First-principles data

orthorhombic Sc4AsTe3 (Cmmm, No. 65) | r2SCAN meta-GGA | volume: 24 Å³ per atom
In4Al3P4As3 (R3m) | r2SCAN meta-GGA | volume: 24 Å³ per atom
hexagonal BeRbP (P6_3/mmc, No. 194) | DFT-LDA | volume: 21 Å³ per atom
wolframite InTaO4 (P2/c), -1% uniaxial strain along [100] | PET-OMat-S (machine-learned potential) | volume: 12 Å³ per atom [measured: unstrained InTaO4 (P2/c): volume = 11.98 Å³/atom (diffraction)]
hexagonal TlLaSeTe (P-6m2, No. 187) | r2SCAN meta-GGA | volume: 35 Å³ per atom
Li8SnPbO8 (Amm2) | HSE06 hybrid DFT | volume: 11 Å³ per atom
rhombohedral Be3Hg2Se5 (R3m, No. 160) | r2SCAN meta-GGA | volume: 22 Å³ per atom
monoclinic ordered In0.625Al0.125Ga0.25P0.125As0.875 (Pm, No. 6), (100) in-plane biaxial strain of -4.5% | PET-MAD-S 1.6 (machine-learned potential) | volume: 24 Å³ per atom
ZnS (P42/mnm) | DFT (PBEsol) | volume: 20 Å³ per atom [measured: ZnS (10-layer polytype, P63mc): volume = 19.76 Å³/atom (diffraction)]
B1 ScSe, (111) in-plane biaxial strain of -3% | HSE06 hybrid DFT | volume: 20 Å³ per atom [measured: unstrained ScSe (Fm-3m): volume = 20.09 Å³/atom (diffraction)]
tetragonal Li2GeCl4 (I4/mmm, No. 139) | r2SCAN+rVV10 | volume: 25 Å³ per atom
tetragonal CuTiZr (P4/nmm, No. 129) | SevenNet-l3i5 (machine-learned potential) | volume: 17 Å³ per atom
orthorhombic Pt3Ti3Ge2Si (Imm2, No. 44), (001) in-plane biaxial strain of -1.6% | DFT (PBEsol) | volume: 17 Å³ per atom
monoclinic Zr3PbBa2O9 (C2, No. 5), (100) in-plane biaxial strain of +2.4% | DFT (PBEsol) | volume: 15 Å³ per atom
CoFe (P-3m1) | r2SCAN meta-GGA (remark: not the ground state) | volume: 11 Å³ per atom [measured: CoFe (Pm-3m): volume = 11.66 Å³/atom (diffraction)]
HfRuGe (P-6m2) | r2SCAN meta-GGA | volume: 17 Å³ per atom
rhombohedral Ag3K3SbAs (R3m, No. 160), pressurized to 6 GPa | r2SCAN+SOC | volume: 25 Å³ per atom
orthorhombic Nb2ScLuSi2 (Ima2, No. 46) | SevenNet-0 (machine-learned potential) (remark: doubtful: it relaxed to a cell whose proportions differ from the given one's by over 8%) | volume: 19 Å³ per atom
orthorhombic CoTaSc2 (Imm2, No. 44), (010) in-plane biaxial strain of -1% | r2SCAN meta-GGA | volume: 18 Å³ per atom
hexagonal ZnAgZr (P-62m, No. 189) | PET-MAD-S 1.6 (machine-learned potential) | volume: 18 Å³ per atom
VTiSe3Te (Pm) | rev-vdW-DF2 | volume: 22 Å³ per atom
trigonal InPd3NiSb (P3m1, No. 156) | MACE-MPA-0 (machine-learned potential) | volume: 17 Å³ per atom
Pt6SiSb (P4/mmm) | BLYP | volume: 17 Å³ per atom
triclinic C42H24N16S2 (P-1, No. 2) | HSE06+D3(BJ) | volume: 11 Å³ per atom
Ba3ZnAlSn2 (Imm2) | PET-MAD-S 1.6 (machine-learned potential) | volume: 35 Å³ per atom
trigonal Ga2Pt2ScIn (P-3m1, No. 164) | MS-PBEl | volume: 17 Å³ per atom
Ca2ScIn9 (I4/mmm) | r2SCAN meta-GGA | volume: 25 Å³ per atom
tetragonal AuVTi2 (P4_2/mmc, No. 131) | PET-OMat-S (machine-learned potential) | volume: 16 Å³ per atom
Mg5TeSe4 (Immm) | MACE-MPA-0 (machine-learned potential) | volume: 22 Å³ per atom
rhombohedral Cu3Co2Mo3 (R32, No. 155) | MACE-MPA-0 (machine-learned potential) | volume: 13 Å³ per atom
trigonal CuAuBrI (P3m1, No. 156) | HSE06 hybrid DFT | volume: 29 Å³ per atom
orthorhombic In2NiLu (Cmcm, No. 63) | DFT (PBEsol) | volume: 19 Å³ per atom